Simulation summary

PBEsol0 gives a 2D sheet of SnS2 (tin disulfide) a calculated band gap of 3.1 eV. HSE03 gives orthorhombic Cd4PTe2Br (#25) (+0.8% uniaxial strain along [100]) a calculated band gap of 0.9 eV. HSE06@PBE gives monoclinic Si8CGe7 (#5) (+1.5% biaxial strain in the (001) plane) a calculated band gap of 0.8 eV. LDA predicts that rutile germanium dioxide (#136) (started as Pnnm) has a calculated band gap of 1.3 eV. Experimentally, GeO2 (P42/mnm) has a band gap of 4.68 eV (rutile, 10 K, optical absorption). HSE06@PBE gives tetragonal tin hafnium oxide (SnHfO4) (#88) (on the lattice of SnGeO4) a calculated band gap of 5.4 eV. vdW-DF-C09 gives monoclinic Au3Ag3Sn2 intermetallic (#6) (+4.5% shear strain between [001] and [010]) a calculated band gap of 0.0 eV. r2SCAN0 gives hexagonal KPb2PCl2 (#187) a calculated band gap of 1.4 eV. B3PW91 gives 3C-aluminum nitride a calculated band gap of 5.0 eV. In experiments on it, the band gap is 5.4 eV (zincblende, 298 K). HSE06@PBE gives cubic Mg3AsH3 (#221) (on the lattice of Mg3PH3) a calculated band gap of 3.0 eV. HSE06 gives hexagonal TiSiC2 (#186) a calculated band gap of 2.0 eV. PBE0@PBE gives orthorhombic ordered Ge0.375Si0.625 (#35) (-1.6% uniaxial strain along [010]) a calculated band gap of 1.4 eV. PW91 gives monoclinic MoGeSi (#11) (+3% uniaxial strain along [100]) a calculated band gap of 0.0 eV. GW (G0W0 from PBE) predicts that wurtzite silicon carbide (+1.12% shear strain between [0001] and [1-100]) has a calculated band gap of 3.1 eV. In the lab, unstrained SiC (2H, P63mc) shows a band gap of 3.2 eV. optB88-vdW predicts that tetragonal calcium lead tin oxide (CaPb2Sn3O9) (#99) has a calculated band gap of 1.0 eV. HSE06 predicts that a sheet of MgHgCl4 has a calculated band gap of 3.7 eV. PBE0@PBE gives Li2PNbS6 (R3) (+1% uniaxial strain along [1-100]) a calculated band gap of 2.1 eV.